DFT results

HfSnS2Se2, sheet, +2% uniaxial strain in its plane, at right angles to a shortest lattice vector by DFT (PBE) -> E_strain 2.225 meV/atom, 2D uniaxial stress σ (positive in tension) 0.835 N/m
hexagonal InGaO3 (P63/mmc) by DFT (PBE) -> calculated bandgap 1.6 eV; vs experiment: InGaO3 (β-Ga2O3 type, C2/m): band gap = 3.3 eV (approximate)
PdPtFe3 (P4mm) by DFT (PBE) -> magnetic moment 1.8 μB per atom
Ge4Si3 (R3m), under biaxial strain of -3.6% in the (0001) plane by PET-MAD-S 1.6 (machine-learned potential) -> average volume per atom 20 Å³ per atom
BiCoTe (P2/m), uniaxial strain ε = +1.2% along [100] by DFT (PBE) -> maximum first-shell bond length around bismuth 2.668 angstrom, avg. transverse strain εT -0.379 %
HfZrTi2Si4 (Pmmm) by r2SCAN meta-GGA -> maximum first-shell bond length around titanium 2.948 angstrom
Hf2SrBaO6 (Cmmm) by GW (G0W0@PBE) -> calculated bandgap 5.2 eV
cubic strontium disilicide by r2SCAN meta-GGA -> average volume per atom 23 Å³ per atom; vs experiment: volume = 23.26 Å³/atom (diffraction)
AgCuIn (P3m1) by MACE-MPA-0 (machine-learned potential) -> elastic stiffness constant C44 18.31 GPa, Hill-averaged Poisson ratio 0.414, vL (polycrystal) 3.179 km s⁻¹, S-wave velocity of the polycrystalline material 1.217 km s⁻¹, θD^el 155.8 K
Ta2ScLuO8 (P2), under biaxial strain of -2.25% in the (001) plane by DFT (PBE) (remark: doubtful) -> hole eff. mass (directional harmonic avg.) 2.589 mₑ
Zr2SrBaO6 (P4/mmm), under biaxial strain of +1.2% in the (001) plane by PBE0@PBE -> calculated minimum direct band gap 6.041 eV
Ir5Ni3Ge4 (Pmm2), at 2 GPa by DFT (PBEsol) -> average volume per atom 13 Å³ per atom
TiV2Ni9 (R-3m) by DFT (PBE) -> unit cell dimension a 5.027 angstrom, length of lattice vector c 18.67 angstrom
cubic barium zirconate (Pm-3m), under 3 GPa pressure by SevenNet-0 (machine-learned potential) -> average volume per atom 15 Å³ per atom; vs experiment: BaZrO3 (Pm-3m) at ambient pressure: volume = 14.73 Å³/atom (diffraction)
NbIr2RuO8 (Cmm2), under biaxial strain of +1% in the (001) plane by DFT (PBEsol) -> average DOS within approximately ±0.4 eV of the Fermi level 0.446 states/eV per atom, E_strain 2.020 meV/atom, average of the two in-plane principal stresses (tension taken as positive) 3.202 GPa
MnPt (P4/mmm) by optB86b-vdW (remark: doubtful: the run may have ended in a false, metastable or unconverged electronic or spin state) -> average DOS within approximately ±0.4 eV of the Fermi level 0.611 states/eV per atom, maximum atom-resolved spin moment 3.484 μB; vs experiment: ordered moment = 4.3 μB (for Mn, atomically ordered)
Au2Ag3Pd3In2 (Pm), Pm order with 29% unlike pairs by WC (remark: doubtful: it includes the strain energy of another functional's geometry) -> E_rel (reference: Pm ordering, 67% unlike pairs) 7.256 meV/atom
SnSTe (P-6m2) by PBE+D3(BJ) -> average DOS within approximately ±0.2 eV of the Fermi level 0.427 states/eV per atom
Sn2MgCd3O8 (Pm) by PW91 (remark: doubtful) -> hole eff. mass (directional harmonic avg.) 3.044 mₑ
Mo3TaC4 (Pm-3m) by SevenNet-0 (machine-learned potential) -> vL (polycrystal) 6.105 km s⁻¹, S-wave velocity of the polycrystalline material 2.236 km s⁻¹, θD^el 342.9 K
ZrSiC2 (P3m1), 25% unlike-species pairs, P3m1 ordering by PET-OMat-S (machine-learned potential) -> relative energy vs. P63mc ordering -92.95 meV/atom
B2Te5 (I4/m) by DFT-LDA -> average volume per atom 25 Å³ per atom
SnNi2Ru (Fm-3m) by DFT (PBE) -> average DOS within approximately ±0.2 eV of the Fermi level 1.302 states/eV per atom, average Fermi velocity 1.539 10⁵ m/s
ThSbTe (P4/nmm), under biaxial strain of +1% in the (001) plane by DFT (PBEsol) -> average volume per atom 29 Å³ per atom
BaPbSn2O6 (Amm2) by MACE-MPA-0 (machine-learned potential) (remark: without LO-TO splitting) -> highest-frequency Γ mode without LO–TO splitting 676 cm⁻¹
Ni2CoGeSi2 (Pm) by DFT (PBEsol) -> average DOS within approximately ±0.4 eV of the Fermi level 0.270 states/eV per atom
WTaO5 (Amm2), under biaxial strain of +3% in the (100) plane by DFT (PBEsol) -> maximum first-shell bond length around oxygen 2.183 angstrom, strain perpendicular to the (100) plane -0.310 %
hafnium oxide (HfO2) (Pca2_1) by GW (G0W0@PBEsol) -> calculated bandgap 6.0 eV; vs experiment: HfO2 (phase not stated): band gap = 6.0 eV (gate dielectric)
CdCaBr4 (P2/m), uniaxial strain ε = +3% along [001] by PBE+D3(BJ) -> calculated bandgap 2.9 eV
MoSn2 (P6422) by DFT (PBE) -> calculated bandgap 0.2 eV
VHfO4 (Cmmm), +1.6% strain along the [100] axis, no transverse cell relaxation by DFT (PBEsol) -> ⟨dNN⟩ 1.969 angstrom, shortest O–neighbor distance in the first coordination shell 1.946 angstrom, maximum first-shell bond length around oxygen 2.087 angstrom
MnCuO2 (P4/mmm) by DFT (PBE) -> calculated density 5.934 g/cc, ⟨dNN⟩ 2.055 angstrom, unit cell dimension a 2.907 angstrom, length of lattice vector c 4.984 angstrom, mean Cu-site bond distance (CN = 6) 2.201 angstrom; vs experiment: MnCuO2 (crednerite, C2/m): density = 5.46 g/cm³ (calculated from X-ray cell)